First-principles data

With r²SCAN, we obtain for tetragonal Al2In2CaBaTe8 (space group P422) (biaxially strained by -2% in the (001) plane) a lattice parameter a of 8.281 Å, a c lattice constant of 7.104 Å, a ρ of 5.051 g/cm³, a ⟨dNN⟩ of 2.788 Å, a shortest In–neighbor distance in the first coordination shell of 2.812 Å and a distance from indium to the furthest atom in its first coordination sphere of 2.812 Å.
With HSE, we obtain for Al3NP2 (space group Imm2) (at 10 GPa) a lattice parameter a of 3.496 Å, a b lattice parameter of 10.68 Å, a c lattice constant of 4.895 Å, a ρ of 2.851 g/cm³, a ⟨dNN⟩ of 2.017 Å and a shortest N–neighbor distance in the first coordination shell of 1.865 Å.
Calculations on orthorhombic Mg3SSe2 (space group Immm) with r²SCAN yield a lattice parameter a of 3.797 Å, a b lattice parameter of 5.380 Å, a c lattice constant of 11.41 Å, a ρ of 3.746 g/cm³ and a ⟨dNN⟩ of 2.655 Å.
With HSE, we obtain for tetragonal TaFeO4 (space group I-4m2) (biaxially strained by -1.2% in the (001) plane) a lattice parameter a of 5.383 Å, a b lattice parameter of 5.384 Å, a c lattice constant of 10.13 Å, a ρ of 6.804 g/cm³, a ⟨dNN⟩ of 1.961 Å and a shortest Ta–neighbor distance in the first coordination shell of 1.945 Å.
Calculations on WSi3C4 (space group Amm2) with r²SCAN yield a lattice parameter a of 3.069 Å, a b lattice parameter of 6.348 Å, a c lattice constant of 9.130 Å, a ρ of 5.903 g/cm³, a ⟨dNN⟩ of 1.902 Å and a shortest Si–neighbor distance in the first coordination shell of 1.879 Å.
With r²SCAN, we obtain for orthorhombic SiC (space group Imm2) (at a pressure of 5 GPa) a lattice parameter a of 3.067 Å, a b lattice parameter of 9.321 Å, a c lattice constant of 4.464 Å, a ρ of 3.130 g/cm³, a ⟨dNN⟩ of 1.753 Å and a shortest C–neighbor distance in the first coordination shell of 1.608 Å. When SiC (phase not stated) at ambient pressure is measured, the density is 3200 kg/m³ (filament).
With r²SCAN, we obtain for tetragonal PtRu2Nb (space group P4/mmm) a lattice parameter a of 3.919 Å, a c lattice constant of 3.845 Å, a ρ of 13.78 g/cm³, a ⟨dNN⟩ of 2.745 Å, a shortest Ru–neighbor distance in the first coordination shell of 2.745 Å and a distance from ruthenium to the furthest atom in its first coordination sphere of 2.771 Å.
Calculations on trigonal ordered ZnS0.5Se0.5 (space group P3m1) with r²SCAN yield a lattice parameter a of 3.900 Å, a c lattice constant of 6.411 Å, a ρ of 4.753 g/cm³, a ⟨dNN⟩ of 2.364 Å, a shortest S–neighbor distance in the first coordination shell of 2.333 Å and a distance from sulfur to the furthest atom in its first coordination sphere of 2.367 Å.
Calculations on hexagonal CdBaOS (space group P63mc) with r²SCAN yield a lattice parameter a of 4.214 Å, a c lattice constant of 12.43 Å, a ρ of 5.173 g/cm³ and a ⟨dNN⟩ of 2.350 Å.
With r²SCAN, we obtain for hexagonal SnTaSe2 (space group P-6m2) ([1-100] axis strained uniaxially by -2.25%) a lattice parameter a of 3.386 Å, a c lattice constant of 9.259 Å, a ρ of 8.144 g/cm³, a ⟨dNN⟩ of 2.667 Å, a shortest Ta–neighbor distance in the first coordination shell of 2.569 Å and a distance from tantalum to the furthest atom in its first coordination sphere of 2.589 Å.
With r2SCAN+D3(BJ), we obtain for rhombohedral AlInS3 (space group R3m) (biaxially strained by +2.25% in the (0001) plane) a lattice parameter a of 3.827 Å, a c lattice constant of 26.34 Å, a ρ of 3.547 g/cm³, a ⟨dNN⟩ of 2.363 Å, a shortest In–neighbor distance in the first coordination shell of 2.540 Å and a distance from indium to the furthest atom in its first coordination sphere of 2.724 Å.
Calculations on monoclinic Al2BaO4 (space group C2) ([001] axis strained uniaxially by -3.6%) with GGA-PBEsol yield a lattice parameter a of 9.151 Å, a b lattice parameter of 5.230 Å, a c lattice constant of 8.552 Å, a ρ of 4.145 g/cm³, a ⟨dNN⟩ of 1.881 Å and a distance from barium to the furthest atom in its first coordination sphere of 3.635 Å. In the lab, unstrained Al2BaO4 (P63) shows a density of 3.99 g/cm³.
Calculations on YScSb2 (space group R-3m) with r²SCAN yield a lattice parameter a of 4.281 Å, a c lattice constant of 20.94 Å, a ρ of 5.656 g/cm³ and a ⟨dNN⟩ of 2.997 Å.
Calculations on orthorhombic AuCaAs (space group Amm2) with r²SCAN yield a lattice parameter a of 4.136 Å, a b lattice parameter of 4.367 Å, a c lattice constant of 7.554 Å, a ρ of 7.595 g/cm³, a ⟨dNN⟩ of 2.765 Å and a mean separation ⟨d⟩ between arsenic and its 3 closest neighbors of 2.519 Å.
Calculations on cubic WV (space group Fd-3m) with r²SCAN yield a lattice parameter a of 6.155 Å, a ρ of 13.38 g/cm³, a ⟨dNN⟩ of 2.665 Å, a shortest W–neighbor distance in the first coordination shell of 2.665 Å and a distance from tungsten to the furthest atom in its first coordination sphere of 2.665 Å.
Calculations on trigonal ordered In0.5Al0.5P (space group P3m1) with r²SCAN yield a lattice parameter a of 4.007 Å, a c lattice constant of 6.609 Å, a ρ of 3.680 g/cm³, a ⟨dNN⟩ of 2.415 Å, a shortest P–neighbor distance in the first coordination shell of 2.364 Å and a distance from phosphorus to the furthest atom in its first coordination sphere of 2.559 Å.
Calculations on AuZn (space group I41/amd) with r²SCAN yield a lattice parameter a of 3.814 Å, a c lattice constant of 8.605 Å, a ρ of 13.92 g/cm³ and a ⟨dNN⟩ of 2.697 Å.
With r²SCAN, we obtain for tetragonal MnV2 (space group I4/mmm) a lattice parameter a of 2.874 Å, a c lattice constant of 8.810 Å, a ρ of 7.157 g/cm³, a ⟨dNN⟩ of 2.474 Å, a shortest Mn–neighbor distance in the first coordination shell of 2.474 Å and a distance from manganese to the furthest atom in its first coordination sphere of 2.474 Å.
With r²SCAN, we obtain for hexagonal PdBaAs (space group P-6m2) a lattice parameter a of 4.356 Å, a c lattice constant of 4.786 Å, a ρ of 6.728 g/cm³ and a ⟨dNN⟩ of 2.834 Å.
With r²SCAN, we obtain for cubic BaF2 (space group Fm-3m) a lattice parameter a of 6.187 Å, a ρ of 4.918 g/cm³, a ⟨dNN⟩ of 2.679 Å, a shortest Ba–neighbor distance in the first coordination shell of 2.679 Å and a distance from barium to the furthest atom in its first coordination sphere of 2.679 Å. In experiments on it, a = 6.199 Å (fluorite) and the density is 4.89 g/cm³ (undoped).
With r²SCAN, we obtain for InHf2C MAX phase (space group P63/mmc) (at a pressure of 8 GPa) a lattice parameter a of 3.259 Å, a c lattice constant of 14.53 Å, a ρ of 12.02 g/cm³, a ⟨dNN⟩ of 2.446 Å, a shortest Hf–neighbor distance in the first coordination shell of 2.240 Å and a distance from hafnium to the furthest atom in its first coordination sphere of 2.240 Å. As measured, InHf2C (P63/mmc) at ambient pressure has a = 3.308 Å (powder, X-ray diffraction) and a density of 11.57 g/cm³ (theoretical density from lattice parameters).
Calculations on orthorhombic ordered In0.25Al0.75N (space group Amm2) (biaxially strained by +1.5% in the (001) plane) with r²SCAN yield a lattice parameter a of 3.240 Å, a b lattice parameter of 6.517 Å, a c lattice constant of 8.918 Å, a ρ of 4.441 g/cm³, a ⟨dNN⟩ of 1.925 Å and a shortest N–neighbor distance in the first coordination shell of 1.861 Å.
With r²SCAN, we obtain for alpha-Pd3Nb (biaxially strained by -1% in the (110) plane) a lattice parameter a of 3.898 Å, a c lattice constant of 7.947 Å, a ρ of 11.34 g/cm³, a ⟨dNN⟩ of 2.731 Å, a shortest Nb–neighbor distance in the first coordination shell of 2.731 Å and a distance from niobium to the furthest atom in its first coordination sphere of 2.783 Å. In the lab, unstrained Pd3Nb (I4/mmm) shows a = 3.895, c = 7.913 Å (diffraction).
Calculations on tetragonal CuRuHfSi2 (space group I-4m2) (biaxially strained by +2.25% in the (001) plane) with r²SCAN yield a lattice parameter a of 3.829 Å, a c lattice constant of 10.12 Å, a ρ of 8.934 g/cm³, a ⟨dNN⟩ of 2.448 Å, a shortest Hf–neighbor distance in the first coordination shell of 2.939 Å and a distance from hafnium to the furthest atom in its first coordination sphere of 3.173 Å.